Calculated properties

- FrKNaBi in P-3m1, trigonal, on the lattice of FrKNaSb: HSE06 hybrid DFT calculated energy band gap 0.29 eV
- LiMgPdSn-type MnFeCoGa, -0.75% biaxial strain in the (001) plane: GGA-PBEsol calculated energy band gap 0.00 eV
- Ti3GaN2 in P63/mmc, hexagonal, at 2.5 GPa: HISS calculated energy band gap 0.00 eV
- C in Fd-3m: HSE06 hybrid DFT calculated energy band gap 5.35 eV [expt.: band gap 5.47 eV (diamond, undoped)]
- SrZn7O8 in P3m1, trigonal: HSE06 hybrid DFT calculated energy band gap 2.64 eV
- Sr3CaSe4 in Pm-3m: GW (G0W0@PBE) calculated energy band gap 3.44 eV
- TiCoSi in P-62m, -4.5% biaxial strain in the (10-10) plane: HSE06 hybrid DFT calculated energy band gap 0.00 eV
- EuAgSeF in P4/nmm, tetragonal: PBEsol+SOC calculated energy band gap 0.00 eV [expt.: band gap 2.11 eV (powder, diffuse reflectance spectroscopy)]
- Ca4As2ClI in R-3m, rhombohedral, R-3m order with 40% unlike pairs: HSE06 hybrid DFT calculated energy band gap 2.22 eV
- C4H8N3O4As in P1, triclinic: HSE06+D3(BJ) calculated energy band gap 4.58 eV
- MnNF in Pmn21, at 2 GPa: GGA-PBEsol (remark: doubtful: it relaxed to a cell whose proportions differ from the given one's by over 8%) calculated energy band gap 0.00 eV
- CaPt2Al in P4/mmm: r2SCAN meta-GGA calculated energy band gap 0.00 eV
- Sr3In2O6 in I4/mmm, tetragonal, +0.75% biaxial strain in the (001) plane: HLE16 calculated energy band gap 2.09 eV
- Ti2TaAlIr4Co8 in Fmm2: r2SCAN meta-GGA calculated energy band gap 0.00 eV
- Ge3SeTe2 in Pmmn, orthorhombic, +1% biaxial strain in the (100) plane: HSE06 hybrid DFT calculated energy band gap 0.58 eV
- CdHg4Se5 in I-4, tetragonal, -4.5% biaxial strain in the (001) plane: PBEsol+D3(BJ) calculated energy band gap 0.00 eV
- Cd4MgHgBe2Te8 in Imm2, orthorhombic, +2.4% shear strain between [001] and [010]: DFT-LDA calculated energy band gap 0.70 eV
- Ta2Ti3 in C2/m, monoclinic: optB88-vdW calculated energy band gap 0.00 eV
- CaAl2Bi2 in R-3m, rhombohedral: N12 calculated energy band gap 0.00 eV
- Cr2MoVN4 in P-6m2, hexagonal, P-6m2 order with 9% unlike pairs: HSE06 hybrid DFT calculated energy band gap 0.00 eV
- Co2NbGe2 in I4/mmm, tetragonal: vdW-DF2 calculated energy band gap 0.00 eV
- Sr2NF in Fd-3m: r2SCAN+D3(BJ) calculated energy band gap 1.76 eV
- CdMgSSe in R3m, rhombohedral: r2SCAN meta-GGA calculated energy band gap 1.71 eV
- Y2WMoGe2C in Cm, monoclinic, +3% uniaxial strain along [001], other dimensions held: GGA-PBEsol calculated energy band gap 0.00 eV